Computed values

- Ti6VGa5 (P2/m): r2SCAN calculated energy gap 0.00 eV
- triclinic Zn₈Ge₄Si₄SbP₁₅ (P1): r²SCANh calculated energy gap 1.76 eV
- monoclinic Ag₂ZnSnTe₃S (Cm): HSEsol calculated energy gap 0.46 eV
- tetragonal Er₂OsCd (P4/mmm): r²SCAN+rVV10 (remark: 4f levels left out) calculated energy gap 0.00 eV
- tetragonal La₂Ni₂Cd (P4/mbm): r²SCAN+rVV10 calculated energy gap 0.00 eV
- monoclinic BaSb₂S₄ (P2₁/c): HSE06 calculated energy gap 2.17 eV
- cubic YPtSb (F-43m): HSE06 calculated energy gap 0.79 eV; vs expt.: band gap 0.16 eV (high-temperature resistivity)
- trigonal Ca₂₄RhRu₅O₃₆ (P-3): HSE06 calculated energy gap 0.08 eV
- tetragonal Cs₄Mg₃Cl₁₀ (I4/mmm): HSE06 calculated energy gap 5.84 eV
- tetragonal Fe₈Al (I4/mmm): r2SCAN calculated energy gap 0.00 eV
- tetragonal Na₂La₂Ti₃O₁₀ (I4/mmm): HSE06 calculated energy gap 3.66 eV; vs expt.: band gap 3.5 eV (powder)
- tetragonal MgGa₂SnAs₄ (I-42m): r²SCAN+rVV10 calculated energy gap 0.82 eV
- orthorhombic ordered InAs₀.₂₅P₀.₇₅ (Amm2): HSE06 with spin-orbit coupling calculated energy gap 1.05 eV
- orthorhombic BaBiO(BO₃) (Pnma): HSE06 calculated energy gap 4.99 eV
- LiTbS2 (R-3m): HSE06 (remark: 4f levels left out) calculated energy gap 2.69 eV
- rhombohedral ZnAlPS (R3m): HSE06 calculated energy gap 2.98 eV
- Mn3WO6 (R-3): HSE06 calculated energy gap 3.04 eV
- tetragonal NaMg₄(AsO₄)₃ (I-42d): r²SCAN+rVV10 calculated energy gap 4.38 eV
- orthorhombic Ti₄GeSi₇C (I2₁2₁2₁), non-spin-polarized: r2SCAN calculated energy gap 0.00 eV
- β-K2SO4-type Tl₂SeO₄: r²SCAN+rVV10 calculated energy gap 3.68 eV
- orthorhombic Na₃VO₄ (Pmn2₁): HSE06 calculated energy gap 5.76 eV
- monoclinic Zn₁₆Si₁₆Sb₃₁P (C2): HSEsol calculated energy gap 1.09 eV
- YNiAl4 (Cmcm): r2SCAN calculated energy gap 0.00 eV
- Fe4GeC12O12S4 (P-1): DD-r²SCANH with spin-orbit coupling calculated energy gap 4.63 eV
- monoclinic K₃TeCl (P2₁/m): HSE06 calculated energy gap 2.31 eV
- LiNbO3-type ZnSnO₃ (R3c): an optimally tuned hybrid with spin-orbit coupling calculated energy gap 3.80 eV; vs expt.: band gap 3.4 eV
- monoclinic Ag₂ZnGeSe₂S₂ (C2): HSE06 calculated energy gap 1.30 eV
- monoclinic Hg₃TeS₂ (C2): r²SCANh calculated energy gap 1.83 eV
- Cd3BeSe4 (I-42m): HSE06 calculated energy gap 2.02 eV
- tetragonal InAsS₄ (I-4): DD-RSH-CAM with spin-orbit coupling calculated energy gap 3.76 eV
- monoclinic ZrTi₅ON₅ (Cm), non-spin-polarized: r2SCAN calculated energy gap 0.00 eV
- Cd8Sn4Ge4SbP15 (P1): r²SCANh calculated energy gap 1.39 eV